DFT results

Task: estimate the r2SCAN+rVV10 result for Ag2HfGeO5 (space group P21/c).
Answer: formation energy from the elements -1.94 eV per atom

Task: estimate the r2SCAN result for the Ni$_{3}$Pd$_{2}$Cu (102) surface (space group P4/mmm).
Answer: workfunction 4.64 eV

Q: What does r2SCAN give for Mo3N (space group P6322)?
A: The ρ$_{calc}$ is 9.55 g/cm3, the cohesive energy per atom is 5.63 eV per atom and the DOS(E$_{F}$) is 0.663 per eV per atom.

Q: What does r2SCAN+rVV10 give for Sc(AsF$_{6}$)F$_{2}$ (space group P4$_{2}$/m)?
A: The magnetic moment is 0.00 μB/atom.

Task: estimate the r2SCAN result for CuVO$_{2}$ (space group R$\bar{3}$m).
Answer: ρ$_{calc}$ 5.60 g/cm3, energy relative to competing phases 119 meV per atom and cohesive energy per atom 5.42 eV per atom

Q: What does r2SCAN give for Mo$_{2}$CoNiPt$_{3}$ (space group I4mm) (remark: the magnetic order is undecided)?
A: The largest atom-resolved magnetic moment is 2.16 μ_B, the saturation magnetization is 0.38 T, the magnitude of the spin polarisation of the Fermi-level density of states is 30 % and the magnetic energy difference ΔE = E$_{other}$ − E$_{FM}$ (lowest-energy other order) is 1 meV per magnetic atom.

Q: What does r2SCAN give for Ca2Al5F19 (space group P-1) (no spin)?
A: The calculated direct gap E$_{g}$^dir is 8.19 eV.

Q: What does r2SCAN give for Sc2Ge5 (space group P-4m2)?
A: The formation energy from the elements is -0.34 eV per atom.

Task: estimate the revTPSS result for YFe$_{2}$GaGe (space group I4mm).
Answer: formation energy from the elements -0.45 eV per atom

Q: What does r2SCAN give for Ga$_{5}$Ge$_{3}$ (space group P6/mmm)?
A: The ρ$_{calc}$ is 6.41 g/cm3, the energy relative to competing phases is 215 meV per atom, the cohesive energy per atom is 3.01 eV per atom and the DOS(E$_{F}$) is 0.43 per eV per atom.

Task: estimate the r2SCAN result for ScSi (space group Immm).
Answer: magnetic moment 0.00 μB/atom

Task: estimate the r2SCAN+U result for LuNiO$_{2}$ (space group P6$_{3}$/mcm).
Answer: calculated band gap 1.34 eV

Task: estimate the r2SCAN+rVV10 result for Ca$_{2}$Bi$_{2}$(PO$_{4}$)$_{3}$Cl (space group P1).
Answer: cell volume per atom 13.7 Å³ per atom

Q: What does r2SCAN+rVV10 give for Cd2PCl (space group P-4m2)?
A: The shear modulus G is 14 GPa and the elastic modulus (E) is 37 GPa.

Q: What does r2SCAN give for MoFeBe (space group Imma)?
A: The formation energy from the elements is -0.09 eV per atom.

Task: estimate the r2SCAN result for NaAgF$_{2}$ (space group P3m1).
Answer: formation energy from the elements -2.02 eV per atom

Task: estimate the r2SCAN result for the Pt$_{8}$CrO$_{4}$(SO$_{4}$)$_{7}$ (001) surface (space group P$\bar{4}$) (no spin).
Answer: surface energy σ 2.00 J m⁻²

Task: estimate the r2SCAN result for the Y$_{2}$Co$_{3}$Ru (01$\bar{1}$2) surface (space group R$\bar{3}$m).
Answer: surface energy σ 1.76 J m⁻²

Task: estimate the r2SCAN result for Mg$_{2}$FeH$_{6}$ (space group Fm$\bar{3}$m).
Answer: cell volume per atom 7.1 Å³ per atom
Measurements on Mg2FeH6 (Fm-3m) find a volume of 7.38 Å³/atom (diffraction).

Q: What does r2SCAN give for ScTi$_{2}$VRu$_{8}$Ge$_{3}$As (space group P4/mmm)?
A: The magnetic moment is 0.00 μB/atom.

Q: What does r2SCAN give for CaPdAs (space group Pnma)?
A: The ρ$_{calc}$ is 6.22 g/cm3, the energy relative to competing phases is 13 meV per atom, the cohesive energy per atom is 4.06 eV per atom and the DOS(E$_{F}$) is 0.47 per eV per atom.

Q: What does HSE06 give for AcNbO$_{4}$ (space group I4$_{1}$/a)?
A: The calculated band gap is 6.05 eV.

Task: estimate the r2SCAN result for the orthorhombic perovskite SrTcO$_{3}$ (001) surface (space group Pnma).
Answer: surface energy σ 1.57 J m⁻²

Task: estimate the derived from the RPA on the spins' coupling (on r2SCAN+U's orbitals) result for SrCu$_{2}$Ni$_{2}$F$_{12}$ (space group Pn$\bar{3}$).
Answer: E$_{FM}$ − E$_{AFM}$ for the lowest antiparallel configuration (RPA) 173 meV per magnetic atom

Task: estimate the r2SCAN+rVV10 result for the ZnS$_{2}$ (0001) surface (space group P6$_{3}$/mmc).
Answer: surface energy σ 0.20 J m⁻²

Q: What does r2SCAN give for TiVN$_{2}$ (space group C2/c)?
A: The ρ$_{calc}$ is 5.68 g/cm3, the energy relative to competing phases is 27 meV per atom, the cohesive energy per atom is 6.35 eV per atom and the DOS(E$_{F}$) is 0.12 per eV per atom.

Q: What does r2SCAN give for KAuO$_{2}$ (space group Pmmm)?
A: The cell volume per atom is 15.9 Å³ per atom.
Measurements on it find a volume of 15.75 Å³/atom (diffraction).

Task: estimate the r2SCAN+rVV10 result for Pd$_{2}$Au$_{2}$MoTe$_{5}$ (space group C2/m).
Answer: formation energy from the elements -0.07 eV per atom

Task: estimate the r2SCAN+DMFT at 600 K with a fixed double counting, paramagnetic result for TaCr$_{2}$C$_{2}$P (space group P6$_{3}$/mmc) (double counting: fixed, bands: r2scan, kelvin: 600).
Answer: paramagnetic DMFT band gap 0.0 eV, largest PM-state long-lived site magnetic moment along one axis calculated with DMFT 0.52 μ_B and maximum DMFT instantaneous local moment √⟨m_z²⟩ 1.99 μ_B

Task: estimate the r2SCAN result for PtSi$_{2}$O$_{6}$ (space group C2).
Answer: cell volume per atom 13.5 Å³ per atom

Task: estimate the r2SCAN+rVV10 result for BaScAlTe4 (space group I-4).
Answer: cell volume per atom 36.5 Å³ per atom

Q: What does r2SCAN give for LiMgH$_{3}$ (space group R3c) (remark: the crystal is unstable)?
A: The ΔE for H$_{2}$ release is 0.75 eV per molecule.